{"formula": "tetragonal Hf1 O6 Sn1 Sr2", "sg": "P4/m", "xc": "DFT-PBE", "static k value": 41.7}
{"formula": "W2MoO9", "sg": "Cmmm", "xc": "WC", "remark": "doubtful: the gap is so narrow that the bands may be crossed or inverted", "calculated Eg (direct) [eV]": 0.905}
{"formula": "tetragonal O4 Pb2 Ru1", "sg": "I4/mmm", "xc": "DFT-PBE", "E_f [eV per atom]": -0.97}
{"formula": "LuBaPI2", "sg": "P-6m2", "case": "at 6 GPa", "xc": "rVV10", "length of lattice vector a [angstrom]": 4.332, "cell length c [angstrom]": 11.16, "D_calc [g/cm³]": 5.465, "mean distance to the closest neighbouring atom [angstrom]": 2.997}
{"formula": "monoclinic As1 Nb8 P7", "sg": "C2", "xc": "DFT-PBE", "cell volume per atom [Å3/atom]": 16.2}
{"formula": "rhombohedral Hg4 Mg1 S5", "sg": "R3m", "xc": "MACE-MPA-0 (machine-learned potential)", "cell volume per atom [Å3/atom]": 26.3}
{"formula": "Mn2SiTeO7", "sg": "Cm", "case": "-0.8% biaxial strain in the (001) plane", "xc": "DFT-PBEsol", "maximum site-projected spin moment [Bohr magnetons]": 3.643, "strain energy per atom [meV/atom]": 1.061, "mean biaxial stress (tension positive) [GPa]": -1.508}
{"formula": "monoclinic As1 In3 Sb2", "sg": "Cc", "case": "P1 order with 56% unlike pairs", "xc": "SevenNet-l3i5 (machine-learned potential)", "configurational energy (Imm2 ordering taken as zero) [meV/atom]": -0.696}
{"formula": "trigonal Fe1 Ni1 O2", "sg": "P3m1", "case": "-3.6% biaxial strain in the (0001) plane", "xc": "revPBE", "remark": "doubtful", "net magnetization [Bohr magnetons per atom]": 1.50}
{"formula": "monoclinic S1 Te1 W1", "sg": "Cm", "case": "-0.8% uniaxial strain along [100]", "xc": "PBE+D3(BJ)", "remark": "doubtful", "electron effective mass [m_e]": 0.53}
{"formula": "hexagonal Ca1 H2 In1 N1", "sg": "P-6m2", "case": "at 2 GPa", "xc": "PBE0", "calculated VBM–CBM gap [eV]": 2.26}
{"formula": "Mo1 Te4 W1", "case": "freestanding sheet, +1% biaxial strain in its plane", "xc": "DFT-PBEsol", "electron effective mass [m_e]": 0.40}
{"formula": "CoRuV4", "sg": "P4/mmm", "xc": "AM05", "calculated VBM–CBM gap [eV]": 0.00}
{"formula": "monoclinic Al6 Ga2 N1 P7", "sg": "Cm", "case": "+4.5% shear strain between [001] and [010]", "xc": "GFN1-xTB (tight binding)", "strain energy per atom [meV/atom]": 4.007, "tangential stress [GPa]": 1.390}
{"formula": "Rh7Ni2Zn3C3", "sg": "Pmma", "xc": "DFT-PBE", "net magnetization [Bohr magnetons per atom]": 0.10}
{"formula": "InS (indium monosulfide)", "case": "freestanding sheet, on the lattice of InSe", "xc": "DFT-HSE06", "E_vac − E_CBM [eV]": 3.47}
{"formula": "HfSeTe", "case": "sheet, +0.75% biaxial strain in its plane", "xc": "DFT-r2SCAN", "strain energy per atom [meV/atom]": 0.915, "mean in-plane stress (σxx + σyy)/2 (negative in compression) [N/m]": 0.571}
{"formula": "monoclinic C1 Ge1 Li4 S6", "sg": "Cm", "xc": "DFT-PBE", "remark": "without LO-TO splitting", "highest-frequency Γ mode without LO–TO splitting [cm-1]": 932}
{"formula": "trigonal C7 Ge1 Si6 Sn2", "sg": "P3m1", "case": "+0.8% biaxial strain in the (0001) plane", "xc": "GFN1-xTB (tight binding)", "calculated VBM–CBM gap [eV]": 0.00}
{"formula": "tetragonal Co1 Fe2 Ni1", "sg": "P4/mmm", "xc": "DFT-PBEsol", "E_f [eV per atom]": 0.04}
{"formula": "trigonal Ge1 Pb2 S2 Se1", "sg": "P3m1", "xc": "DFT-PBEsol", "electron effective mass [m_e]": 0.21}
{"formula": "WS2 (tungsten disulfide)", "case": "freestanding sheet", "xc": "rSCAN", "ionization energy [eV]": 5.96}
{"formula": "trigonal Nb1 S4 Se4 Sn2 Zr1", "sg": "P3m1", "xc": "rev-vdW-DF2", "near-Fermi-level density of states (DOS, window half-width ≈ 0.4 eV) [states/eV per atom]": 0.314}
{"formula": "NaLuS2", "sg": "R-3m", "case": "+2.4% shear strain between [1-100] and [11-20]", "xc": "PBEsol+D3", "remark": "doubtful", "electron effective mass [m_e]": 0.45}
{"formula": "rhombohedral LuAlO3 (LuAP)", "sg": "R3m", "case": "-3% biaxial strain in the (0001) plane", "xc": "DFT-PBE", "cell volume per atom [Å3/atom]": 11.3}
{"formula": "tetragonal Ca1 Ni2 P2", "sg": "I4/mmm", "xc": "DFT-PBEsol", "D_calc [g/cm³]": 5.266, "mean distance to the closest neighbouring atom [angstrom]": 2.399, "length of lattice vector a [angstrom]": 3.866, "cell length c [angstrom]": 9.259, "mean distance between the phosphorus site and the 5 closest atoms [angstrom]": 2.265, "measured": "a = 3.916, c = 9.363 Å"}
{"formula": "trigonal Pb2 Se3 Sn1", "sg": "P-3m1", "xc": "DFT-r2SCAN", "cell volume per atom [Å3/atom]": 28.8}
{"formula": "monoclinic C5 Ge1 Si5 Sn1", "sg": "Pm", "case": "+2% biaxial strain in the (001) plane", "xc": "DFT-PBEsol", "near-Fermi-level density of states (DOS, window half-width ≈ 0.4 eV) [states/eV per atom]": 0.105, "strain energy per atom [meV/atom]": 10.22, "mean biaxial stress (tension positive) [GPa]": 6.518}
{"formula": "GaB2N3", "sg": "Imm2", "xc": "HSE06@PBE", "calculated Eg (direct) [eV]": 4.566}
{"formula": "trigonal Al2 Ga1 Sb3", "sg": "P3m1", "case": "at 4 GPa", "xc": "DFT-PBEsol", "lowest zone-center optical phonon frequency (negative if imaginary) [cm-1]": 38.28}
{"formula": "BSb", "case": "sheet", "xc": "r²SCAN+D3(BJ)", "ionization energy [eV]": 4.66}
{"formula": "In5PAs4", "sg": "R3m", "xc": "MACE-MPA-0 (machine-learned potential)", "cell volume per atom [Å3/atom]": 29.1}